Computed values

| Crystal | Space group | System | Functional | Result | expt. |
|---|---|---|---|---|---|
| K3Cu3As2 | R-3m | neutral K monovacancy (14-fold site), cell size N_atoms = 32 | HSE06 hybrid DFT | calculated max. energy gap near E_F 1.849 eV; calculated electronic gap between occupied and empty levels 0.000 eV | - |
| Li2MgGeTe4 | I-4 | Sb at the Te position, 1 in every 16 substituted | HSE06 hybrid DFT | calculated max. energy gap near E_F 1.096 eV; calculated electronic gap between occupied and empty levels 1.096 eV; total magnetic moment per cell 1 μ_B; largest on-site spin moment 0.340 μ_B | - |
| Ga4Al2AsSb5 | P1 | - | r2SCAN meta-GGA | calculated max. energy gap near E_F 0.263 eV; calculated electronic gap between occupied and empty levels 0.263 eV | - |
| dimagnesium silicate | Cmc21 | Ru at the Mg position (4-fold site), 1 in every 12 substituted | HSE06 hybrid DFT | calculated max. energy gap near E_F 3.387 eV; calculated electronic gap between occupied and empty levels 3.387 eV | undoped Mg2SiO4 (Pnma): optical gap = 8.4 eV (optical absorption and reflectivity) |
| UPbO4 | Pbcm | Ca at the Pb position, 1 in every 4 substituted | HSE06 hybrid DFT | calculated max. energy gap near E_F 3.259 eV; calculated electronic gap between occupied and empty levels 3.259 eV | - |
| Sc3Al3N2O6 | C2/m | neutral Sc monovacancy (6-fold site), cell size N_atoms = 28 | GW (G₀W₀@r2SCAN) | calculated max. energy gap near E_F 1.638 eV; calculated electronic gap between occupied and empty levels 1.495 eV | - |
| Cd2SSe | Pmm2 | neutral Cd vacancy (site 2 of 6), 32-atom cell | HSE06 hybrid DFT | calculated max. energy gap near E_F 1.814 eV; calculated electronic gap between occupied and empty levels 0.000 eV | - |
| orthorhombic cadmium orthostannate | - | neutral Al in an interstitial position, cell size N_atoms = 28 | HSE06 hybrid DFT | calculated max. energy gap near E_F 0.814 eV; calculated electronic gap between occupied and empty levels 0.000 eV | - |